DFT results

| formula | space group | case | measured | theory | remark | highest zone-center phonon [cm⁻¹] |
|---|---|---|---|---|---|---|
| Mg2Ga2S3Te2 | P-3m1 | - | - | rev-vdW-DF2 | without LO-TO splitting | 421 |
| ZrTaSi | P-62m | - | - | PBEsol | without LO-TO splitting | 449 |
| ZrSiC2 | P6_3mc | - | - | r2SCAN | without LO-TO splitting | 844 |
| BaPtZnIn | R3m | - | - | PET-OMAD-S (machine-learned potential) | without LO-TO splitting | 184 |
| corundum-type divanadium trioxide | - | +2.4% [0001] uniaxial strain | - | PBEsol | doubtful; without LO-TO splitting | 616 |
| Hf2WAl3 | R-3m | - | - | HISS | without LO-TO splitting | 498 |
| cubic CsCdCl3 | Pm-3m | - | - | PBEsol | without LO-TO splitting | 236 |
| Cu2SnTe3 | Imm2 | (010) plane strained biaxially by +3%, remaining dimensions unchanged | - | r2SCAN | without LO-TO splitting | 173 |
| InGa2N2As | P3m1 | at 5 GPa | - | PBEsol | without LO-TO splitting | 651 |
| KCu2SbSe4 | I-42m | - | - | r2SCAN | without LO-TO splitting | 237 |
| Ta2WRh | Fm-3m | - | - | r2SCAN | without LO-TO splitting | 192 |
| skippenite (Bi2Se2Te) | R-3m | - | highest zone-centre phonon = 159 cm⁻¹ (rhombohedral tetradymite-type, 300 K, polarised micro-Raman) | LDA | without LO-TO splitting | 170 |
| lead(II) titanate (PbTiO3) | P2_1/m | (100) plane strained biaxially by +3%, remaining dimensions unchanged | unstrained PbTiO3 (tetragonal perovskite, P4mm): highest zone-centre phonon = 626.8 cm⁻¹ (ceramic, 300 K, unpolarised Raman) | r2SCAN | without LO-TO splitting | 794 |
| SrPtGe3 | I4mm | +3.6% axial strain along [001] at fixed cross-section | - | PBEsol | without LO-TO splitting | 212 |
| SrYAgTe3 | Cmcm | - | - | PBEsol | without LO-TO splitting | 168 |
| GaAlO3 | R32 | - | - | PBEsol | without LO-TO splitting | 699 |